Volume: calculated and measured

C3H3NO2S2 (P21/c): calculated: r2SCAN+rVV10 11.74 Å³/atom | expt.: 12.61 Å³/atom (293 K, diffraction)
Ni4B3 (Pnma): calculated: r²SCAN 8.21 Å³/atom; GGA-PBEsol 8.158 Å³/atom; HSE 8.15 Å³/atom; DFT-LDA 7.93 Å³/atom; PBE0 8.13 Å³/atom | expt.: 8.36 Å³/atom (diffraction)
Mn3(AsO4)2 (P21/c): calculated: r2SCAN+U 13.09 Å³/atom; HSE 13.17 Å³/atom | expt.: 13.01 Å³/atom (293 K, diffraction)
γ-P3N5: calculated: r²SCAN 9.37 Å³/atom; DFT-LDA 9.099 Å³/atom; HSE 9.36 Å³/atom; GGA-PBE 9.69 Å³/atom; PBEsol+D3(BJ) 9.057 Å³/atom | expt.: 9.25 Å³/atom (diffraction)